First-principles data

Compound, Space group, System, experiment, Theory, Remark, Result
beta′-AgMg, -, -, "C11 84 GPa (B2, single crystal, 298 K), C12 57.65 GPa (beta', single crystal, 200 K), C44 47.55 GPa (single crystal, 300 K, ultrasonic pulse-echo)", EAM (force field), -, elastic constant C11 72.95 GPa; elastic constant C12 76.47 GPa; elastic constant C44 50.64 GPa
hafnium titanium vanadium oxide (HfTi2VO8), Pm, -, -, PET-OMat-S+D3(BJ) (machine-learned potential), -, volume 10.9 Å³ per atom
ruthenium silicide (RuSi), Fm-3m, -, -, PBE, -, energy relative to the P213 structure 651.5 meV/atom
titanium platinum selenide (TiPtSe4), P2/m, under 8 GPa pressure, -, optB88-vdW, -, volume 19.9 Å³ per atom
zirconium tantalum niobium nitride (ZrTaNb4N6), C2/m, -, -, r²SCAN, -, density of states within about 0.4 eV of the Fermi level 0.293 states/eV per atom
strontium lead titanium oxide (SrPbTi2O6), P4/mmm, -, -, r²SCAN, -, calculated smallest direct gap 2.444 eV
barium strontium oxide (Ba4SrO5), I4/mmm, -, -, HSE06, -, calculated band gap 3.48 eV
Hg4SSeTe2, P4/mmm, -, -, SevenNet-l3i5 (machine-learned potential), -, elastic constant C44 14.41 GPa; Poisson's ratio (Hill average) 0.373; longitudinal speed of sound in a polycrystal 2.719 km/s; transverse speed of sound in a polycrystal 1.222 km/s; elastic Debye temperature 137.8 K
Fe2PtNi, P2/m, -, -, r²SCAN, -, density of states within about 0.2 eV of the Fermi level 0.857 states/eV per atom; spin polarisation near the Fermi level -64.04 %; largest spin moment on one atom 3.044 μB
Hg6S5Se, P3m1, -, -, r²SCAN, -, formation energy -0.23 eV per atom
KN3, P4/mmm, -, -, LDA, -, lowest optical phonon at the zone centre (negative if imaginary) 122.6 cm⁻¹
Pb6C5Ge, P31m, -, -, LDA, -, volume 20.1 Å³ per atom
alpha-PtO2, P-3m1, +1.2% isotropic strain within the (0001) plane, -, PBE+D3(BJ), -, static dielectric constant 11.2
hafnium boride (HfB), Fm-3m, at the lattice parameters of HfC, -, PBE, without LO-TO splitting, highest zone-center phonon frequency 542 cm⁻¹
barium strontium ruthenium oxide (BaSrRu2O6), P4/mmm, -, -, PBEsol, -, density of states within about 0.2 eV of the Fermi level 0.515 states/eV per atom; spin polarisation near the Fermi level 4.00 %; largest spin moment on one atom 0.969 μB
trigonal Te, -, -, "shear modulus 16.7 GPa (polycrystal, 298 K), Young's modulus 42.66 GPa, C11 32.7 GPa (single crystal, 295 K, sound velocity), C12 9 GPa (single crystal, 293 K, ultrasonic), C13 24.9 GPa (trigonal, single crystal, 298 K), C33 71 GPa (single crystal)", PBE+D3(BJ), doubtful, shear modulus (Hill average) 24.01 GPa; Young's modulus (Hill average) 59.15 GPa; elastic constant C11 55.25 GPa; elastic constant C12 12.27 GPa; elastic constant C13 33.66 GPa; elastic constant C33 87.48 GPa
GaLuO3, Imm2, -, -, PBEsol, -, mean electron effective mass 0.32 electron masses
W3Ni2Al4 intermetallic, C222, under 2.5 GPa pressure, -, PBE, -, density of states within about 0.2 eV of the Fermi level 0.727 states/eV per atom
WNb6 intermetallic, Fmmm, "+2.4% [100] uniaxial strain, lateral dimensions fixed", -, PBEsol, -, calculated band gap 0.00 eV
BAlN2, P3m1, -, -, PBEsol, -, volume 8.2 Å³ per atom
indium gallium aluminum nitride (In2GaAl3N6), P31m, "+2.4% [0001] uniaxial strain, lateral dimensions fixed", -, PBE, -, calculated band gap 1.20 eV
cadmium mercury telluride (Cd4HgTe5), Imm2, -, -, PET-OMat-S (machine-learned potential), -, shear modulus (Hill average) 12.69 GPa; Young's modulus (Hill average) 33.84 GPa
1T-SnSSe, -, -, -, PBE+D3(BJ), -, volume 24.0 Å³ per atom
hafnium tin sulfide (HfSnS4), P3m1, "biaxially strained by +2% in the (0001) plane, cell otherwise fixed", -, PBE+D3(BJ), -, "hole mass (harmonic mean over directions) 0.849 m_e; energy relative to the unstrained cell 8.263 meV/atom; mean in-plane stress, positive in tension 3.024 GPa"
InAl2As2P, P3m1, -, -, PET-OMAD-S (machine-learned potential), -, volume 23.7 Å³ per atom
scandium indium oxide (ScInO3), R3c, -1% isotropic strain within the (0001) plane, -, PBEsol, -, "energy relative to the unstrained cell 2.600 meV/atom; mean in-plane stress, positive in tension -3.313 GPa"
CaSnO2, R3m, -, -, PBEsol, -, volume 16.7 Å³ per atom
Ge6SiC5, Cm, -, -, r²SCAN, -, lattice constant a 11.82 Å; lattice constant b 3.102 Å; lattice constant c 9.601 Å; density 5.436 g/cm³; mean distance to the nearest neighbour 1.906 Å; β of the conventional cell 114.6 °
wurtzite AlSb, -, -1% isotropic strain within the (10-10) plane, unstrained AlSb (F-43m): smallest direct gap 2.3 eV (300 K), rSCAN, -, calculated smallest direct gap 1.211 eV
L10 TiGa, P4/mmm, -, -, PBE, -, formation energy -0.46 eV per atom
Cu2SSe, P3m1, "+1.5% [0001] uniaxial strain, lateral dimensions fixed", -, MACE-MPA-0 (machine-learned potential), -, "energy relative to the unstrained cell 1.625 meV/atom; uniaxial stress, positive in tension 1.823 GPa"
thorium technetium silicide (ThTc2Si2), I4/mmm, -, -, r²SCAN, -, lowest optical phonon at the zone centre (negative if imaginary) 77.29 cm⁻¹